DFT results

- monoclinic potassium lead chloride (P21/c, no. 14): r2SCAN+D3 (remark: it relaxed far from the starting structure) isotropic shear modulus 13.2 GPa, isotropic Young's modulus 34.1 GPa, isotropic Poisson's ratio 0.295, elastic constant C11 48.1 GPa, elastic constant C12 21.5 GPa, elastic constant C13 22.7 GPa; vs experiment: shear modulus = 14.3 GPa (monoclinic, G66 component), Young's modulus = 27 GPa (E3, approximate)
- AlB2-type chromium diboride: DFT-HSE06 isotropic shear modulus 211 GPa, isotropic Young's modulus 490 GPa, isotropic Poisson's ratio 0.160, elastic constant C11 651 GPa, elastic constant C12 109 GPa, elastic constant C13 77.9 GPa; vs experiment: shear modulus = 175 GPa (single crystal, 300 K, rectangular parallelepiped resonance), Young's modulus = 540 GPa, Poisson's ratio = 0.206 (single crystal, 300 K, rectangular parallelepiped resonance), C11 = 583.7 GPa (single crystal, 300 K, rectangular parallelepiped resonance), C12 = 117.3 GPa (single crystal, 300 K, rectangular parallelepiped resonance), C13 = 119.7 GPa (single crystal, 300 K, rectangular parallelepiped resonance)
- wurtzite GaN (P63mc): optB88-vdW isotropic shear modulus 105 GPa, isotropic Young's modulus 263 GPa, isotropic Poisson's ratio 0.248, elastic constant C11 327 GPa, elastic constant C12 114 GPa, elastic constant C13 79.6 GPa; vs experiment: shear modulus = 118 GPa, Young's modulus = 294 GPa, Poisson's ratio = 0.255 (isotropic average of measured elastic constants), C11 = 390 GPa (wurtzite), C12 = 145 GPa (298 K), C13 = 106 GPa (single crystal, 300 K)
- dolomite CaMg(CO3)2 (R-3): optB88-vdW isotropic shear modulus 47.2 GPa, isotropic Young's modulus 122 GPa, isotropic Poisson's ratio 0.290, elastic constant C11 207 GPa, elastic constant C12 69.5 GPa, elastic constant C13 60.6 GPa; vs experiment: shear modulus = 45 GPa (dolomite, isotropic polycrystal average), Young's modulus = 116.6 GPa (dolomite), Poisson's ratio = 0.292 (trigonal, 298 K, Hill average from measured single-crystal stiffnesses, ultrasonic pulse), C11 = 204.1 GPa (Brillouin scattering), C12 = 71 GPa (ultrasonic), C13 = 57.4 GPa (dolomite, 298 K)
- rock-salt terbium nitride: revTPSS isotropic shear modulus 126 GPa, isotropic Young's modulus 301 GPa, isotropic Poisson's ratio 0.197, elastic constant C11 350 GPa, elastic constant C12 73.4 GPa, elastic constant C13 73.4 GPa
- perovskite sodium manganese trifluoride: PBE+D3 isotropic shear modulus 25.9 GPa, isotropic Young's modulus 68.2 GPa, isotropic Poisson's ratio 0.319, elastic constant C11 113 GPa, elastic constant C12 43.2 GPa, elastic constant C13 51.4 GPa
- hexagonal cesium manganese bromide (P63/mmc, no. 194): r2SCAN+U+rVV10 isotropic shear modulus 8.48 GPa, isotropic Young's modulus 22.1 GPa, isotropic Poisson's ratio 0.302, elastic constant C11 35.0 GPa, elastic constant C12 11.9 GPa, elastic constant C13 7.1 GPa
- α-boron suboxide: DFT-r2SCAN isotropic shear modulus 220 GPa, isotropic Young's modulus 504 GPa, isotropic Poisson's ratio 0.146, elastic constant C11 617 GPa, elastic constant C12 127 GPa, elastic constant C13 48.1 GPa; vs experiment: shear modulus = 203 GPa (ceramic, 298 K, with <1% boron, extrapolated to zero porosity), Young's modulus = 459 GPa (ceramic, 298 K, with <1% B2O3, extrapolated to zero porosity)
- tetragonal CeCoIn5 (P4/mmm, no. 123): PBE+D3 isotropic shear modulus 45.0 GPa, isotropic Young's modulus 112 GPa, isotropic Poisson's ratio 0.248, elastic constant C11 136 GPa, elastic constant C12 39.6 GPa, elastic constant C13 45.7 GPa
- chromium aluminum carbide MAX phase: MS2 isotropic shear modulus 132 GPa, isotropic Young's modulus 315 GPa, isotropic Poisson's ratio 0.189, elastic constant C11 345 GPa, elastic constant C12 64.3 GPa, elastic constant C13 91.0 GPa; vs experiment: shear modulus = 116 GPa (sample of density 5.1 g/cm3), Young's modulus = 285 GPa (ceramic), Poisson's ratio = 0.2
- hexagonal CrH (P63/mmc): RPBE isotropic shear modulus 153 GPa, isotropic Young's modulus 378 GPa, isotropic Poisson's ratio 0.233, elastic constant C11 413 GPa, elastic constant C12 158 GPa, elastic constant C13 133 GPa
- cubic potassium manganese fluoride: optB88-vdW isotropic shear modulus 29.5 GPa, isotropic Young's modulus 77.3 GPa, isotropic Poisson's ratio 0.311, elastic constant C11 120 GPa, elastic constant C12 42.4 GPa, elastic constant C13 42.4 GPa; vs experiment: shear modulus = 32.5 GPa (VRH average of elastic constants of Aleksandrov et al.), Poisson's ratio = 0.294 (perovskite, single crystal, 298 K, Hill average of single-crystal constants, ultrasonic pulse), C11 = 114.6 GPa (cubic, single crystal, Brillouin scattering), C12 = 39.7 GPa (perovskite, 293 K, sound velocity)
- orthorhombic barium zinc fluoride (Cmc21, no. 36): optB86b-vdW isotropic shear modulus 25.1 GPa, isotropic Young's modulus 65.9 GPa, isotropic Poisson's ratio 0.314, elastic constant C11 132 GPa, elastic constant C12 44.7 GPa, elastic constant C13 63.5 GPa
- antifluorite Mg2Ge (Fm-3m): r2SCAN0 isotropic shear modulus 52.2 GPa, isotropic Young's modulus 121 GPa, isotropic Poisson's ratio 0.154, elastic constant C11 130 GPa, elastic constant C12 22.0 GPa, elastic constant C13 22.0 GPa; vs experiment: shear modulus = 46.8 GPa (Voigt average from measured stiffnesses), C11 = 117.9 GPa (sound velocities), C12 = 23 GPa
- rock-salt europium monoxide: r2SCAN0 isotropic shear modulus 63.7 GPa, isotropic Young's modulus 158 GPa, isotropic Poisson's ratio 0.238, elastic constant C11 204 GPa, elastic constant C12 48.8 GPa, elastic constant C13 48.8 GPa; vs experiment: C11 = 190 GPa (ultrasonic velocity), C12 = 42 GPa (ultrasonic velocity)
- cubic perovskite potassium magnesium fluoride: AM05 isotropic shear modulus 44.2 GPa, isotropic Young's modulus 109 GPa, isotropic Poisson's ratio 0.230, elastic constant C11 126 GPa, elastic constant C12 37.7 GPa, elastic constant C13 37.7 GPa; vs experiment: shear modulus = 48.8 GPa, Poisson's ratio = 0.234 (perovskite, single crystal, 298 K, Hill average of single-crystal constants, ultrasonic pulse), C11 = 138 GPa, C12 = 43.6 GPa